Task: estimate the vdW-DF-cx result for Cd<sub>2</sub>PCl (R3m) ((0001)-plane biaxial strain: +1.6%).
Answer: volume per atom 28 Å3/atom

Task: estimate the SevenNet-0 (machine-learned potential) result for Hg<sub>2</sub>CdSTe<sub>2</sub> (Imm2).
Answer: volume per atom 33 Å3/atom

Task: estimate the PBE+D4 result for Cd2SSe (P3m1) (at 0.5 GPa).
Answer: volume per atom 27 Å3/atom

Task: estimate the r2SCAN+SOC result for Cu2Sb (P4/nmm) (-1.5% uniaxial strain along [110]).
Answer: volume per atom 16 Å3/atom
Experimentally, unstrained Cu2Sb (P4/nmm) has a volume of 16.28 Å³/atom (diffraction).

Q: What does PET-OMat-S (machine-learned potential) give for costibite CoSbS (Pmn21) (-1% biaxial strain in the (100) plane)?
A: The volume per atom is 17 Å3/atom.
Experiment gives unstrained CoSbS (Pmn21) a volume of 17.15 Å³/atom (diffraction).

Task: estimate the SevenNet-l3i5 (machine-learned potential) result for wurtzite AlSb.
Answer: volume per atom 30 Å3/atom
Experimentally, AlSb (F-43m) has a volume of 28.86 Å³/atom (diffraction).

Task: estimate the DFT-PBEsol result for Ni<sub>2</sub>CuSn (R3m) ((0001)-plane biaxial strain: +1%).
Answer: volume per atom 13 Å3/atom
In experiments on unstrained Ni2CuSn (Fm-3m), the volume is 13.05 Å³/atom (diffraction).

Q: What does PET-MAD-S 1.6 (machine-learned potential) give for Ba<sub>2</sub>ScTaO<sub>6</sub> (Amm2) (uniaxial strain ε = -0.5% along [010])?
A: The volume per atom is 14 Å3/atom.